Q: What does r2SCAN+D3 give for strontium tetraborate (Pmn2₁)?
A: The lattice constant a is 10.684 Å, the lattice constant b is 4.416 Å and the lattice constant c is 4.226 Å.
Experimentally, it has a = 10.711, b = 4.427, c = 4.235 Å (diffraction, on the paper's own axes).

Q: What does optB86b-vdW give for Ba2YInSe5 (Cmc21)?
A: The formation energy is -1.71 eV per atom.

Q: What does LAK give for chalcopyrite cadmium germanium diarsenide (I4̄2d)?
A: The elastic constant C33 is 73.0 GPa, the elastic constant C44 is 39.6 GPa and the elastic constant C66 is 35.7 GPa.
In the lab, it shows a C33 of 83.4 GPa (chalcopyrite, single crystal, 290 K, ultrasonic wave velocity), a C44 of 42.1 GPa (chalcopyrite, single crystal, 290 K, ultrasonic wave velocity) and a C66 of 42.3 GPa (single crystal).

Q: What does an optimally tuned hybrid give for perovskite praseodymium scandium oxide (on the r2SCAN structure) (remark: 4f levels left out)?
A: The calculated band gap is 6.69 eV.
Measurements on it find a band gap of 4.74 eV.

Task: estimate the HSE06 hybrid DFT result for chromium germanium carbide MAX phase.
Answer: elastic constant C33 260 GPa, elastic constant C44 104 GPa and elastic constant C66 91.5 GPa

Q: What does DFT-LDA give for kyawthuite (bismuth antimonate)?
A: The static dielectric constant is 22.3.
Measurements on it find a static permittivity of 20.1 (powder, dielectric measurement at 1 MHz).

Task: estimate the LAK result for K₄Nb₂S₁₁ (Pca2₁).
Answer: volume 26.4 Å³ per atom
Measurements on it find a volume of 25.87 Å³/atom (293 K, diffraction).

Task: estimate the B3LYP result for MgAl2O4 spinel (Fd-3m).
Answer: electronic permittivity 2.84
Experimentally, it has an electronic permittivity of 2.96 (square of refractive index).